* layered LiMoO₂ [No. 166]: DFT-LDA (remark: without LO-TO splitting) highest-frequency Γ mode without LO–TO splitting 668 cm⁻¹
* CaLaZnCu [No. 156]: DFT (PBEsol) (remark: without LO-TO splitting) highest-frequency Γ mode without LO–TO splitting 308 cm⁻¹
* AlB2-type BaGa₂: rev-vdW-DF2 (remark: without LO-TO splitting) highest-frequency Γ mode without LO–TO splitting 193 cm⁻¹
* CaMg5As4 [P-3m1], -1.5% biaxial strain in the (10-10) plane: MACE-MPA-0 (machine-learned potential) (remark: without LO-TO splitting) highest-frequency Γ mode without LO–TO splitting 270 cm⁻¹
* ZrAg₂ [No. 139]: r2SCAN meta-GGA (remark: without LO-TO splitting) highest-frequency Γ mode without LO–TO splitting 188 cm⁻¹
* Li7TaO6 [R3], +2.4% uniaxial strain along [0001], other dimensions held: DFT (PBEsol) (remark: without LO-TO splitting) highest-frequency Γ mode without LO–TO splitting 726 cm⁻¹
* Sc₃Cu₂Zn [No. 123], +1% uniaxial strain along [110]: r2SCAN meta-GGA (remark: without LO-TO splitting) highest-frequency Γ mode without LO–TO splitting 241 cm⁻¹
* K₃Ta₂PO₉ [No. 164]: DFT (PBEsol) (remark: without LO-TO splitting) highest-frequency Γ mode without LO–TO splitting 904 cm⁻¹
* In₃Al₂As₅ [No. 160], at 4 GPa: HSE06 hybrid DFT (remark: without LO-TO splitting) highest-frequency Γ mode without LO–TO splitting 390 cm⁻¹
* AgAuS [No. 11], +2% biaxial strain in the (100) plane: SevenNet-l3i5+D3(BJ) (machine-learned potential) (remark: without LO-TO splitting) highest-frequency Γ mode without LO–TO splitting 323 cm⁻¹
* W₂P₃ [No. 194]: rVV10 (remark: without LO-TO splitting) highest-frequency Γ mode without LO–TO splitting 378 cm⁻¹
* In₅N₂P₂As [No. 160], +2.4% biaxial strain in the (0001) plane: DFT (PBEsol) (remark: without LO-TO splitting) highest-frequency Γ mode without LO–TO splitting 504 cm⁻¹
* Mg4Sc4ZnAg [Cmmm]: r2SCAN meta-GGA (remark: without LO-TO splitting) highest-frequency Γ mode without LO–TO splitting 263 cm⁻¹
* HfSnPtSe₆ [No. 146], +1.2% biaxial strain in the (0001) plane: HSE06+D3(BJ) (remark: without LO-TO splitting) highest-frequency Γ mode without LO–TO splitting 237 cm⁻¹
* Rb₄ClBr₃ [No. 221], +2.4% uniaxial strain along [110]: BEEF-vdW (remark: without LO-TO splitting) highest-frequency Γ mode without LO–TO splitting 94 cm⁻¹
* HfNb₄ [No. 12]: r2SCAN meta-GGA (remark: without LO-TO splitting) highest-frequency Γ mode without LO–TO splitting 174 cm⁻¹
* 4H-germanium, -0.8% uniaxial strain along [11-20]: Tersoff (force field) (remark: without LO-TO splitting) highest-frequency Γ mode without LO–TO splitting 335 cm⁻¹ [measured: unstrained Ge (Fd-3m): highest zone-centre phonon = 301 cm⁻¹ (Raman spectroscopy)]
* Sr₂GaO₄ [No. 139]: DFT (PBEsol) (remark: without LO-TO splitting) highest-frequency Γ mode without LO–TO splitting 613 cm⁻¹
* Ta₂WReP₄ [No. 187]: DFT (PBEsol) (remark: without LO-TO splitting) highest-frequency Γ mode without LO–TO splitting 441 cm⁻¹
* L12 TaRh₃ [No. 221]: DFT (PBEsol) (remark: without LO-TO splitting) highest-frequency Γ mode without LO–TO splitting 229 cm⁻¹
* Y₂AuCu [No. 123]: DFT (PBEsol) (remark: without LO-TO splitting) highest-frequency Γ mode without LO–TO splitting 161 cm⁻¹
* TiTa₄ [No. 166]: r2SCAN meta-GGA (remark: without LO-TO splitting) highest-frequency Γ mode without LO–TO splitting 189 cm⁻¹
* TiIrRhPt [No. 47]: DFT (PBEsol) (remark: without LO-TO splitting) highest-frequency Γ mode without LO–TO splitting 225 cm⁻¹
* BeZnSe₂ [No. 33], at 3 GPa: DFT (PBEsol) (remark: without LO-TO splitting) highest-frequency Γ mode without LO–TO splitting 544 cm⁻¹
* BaAu₃B₂ [No. 191]: DFT (PBEsol) (remark: without LO-TO splitting) highest-frequency Γ mode without LO–TO splitting 410 cm⁻¹
* PbHgS₂ [No. 156]: DFT (PBEsol) (remark: without LO-TO splitting) highest-frequency Γ mode without LO–TO splitting 271 cm⁻¹
* CaTaNO₂ [No. 99]: DFT (PBEsol) (remark: without LO-TO splitting) highest-frequency Γ mode without LO–TO splitting 773 cm⁻¹
* NaIn3As2Te2 [P-4m2]: PET-OMat-S (machine-learned potential) (remark: without LO-TO splitting) highest-frequency Γ mode without LO–TO splitting 208 cm⁻¹
* In3GaAs3Sb [Pm], +0.75% uniaxial strain along [001]: DFT (PBEsol) (remark: without LO-TO splitting) highest-frequency Γ mode without LO–TO splitting 223 cm⁻¹
* Ag₂Cu₂TiS₄ [No. 121]: DFT (PBEsol) (remark: without LO-TO splitting) highest-frequency Γ mode without LO–TO splitting 429 cm⁻¹
* TlGaPAs [No. 160]: r2SCAN meta-GGA (remark: without LO-TO splitting) highest-frequency Γ mode without LO–TO splitting 348 cm⁻¹
* YAlSn [No. 187]: DFT (PBEsol) (remark: without LO-TO splitting) highest-frequency Γ mode without LO–TO splitting 331 cm⁻¹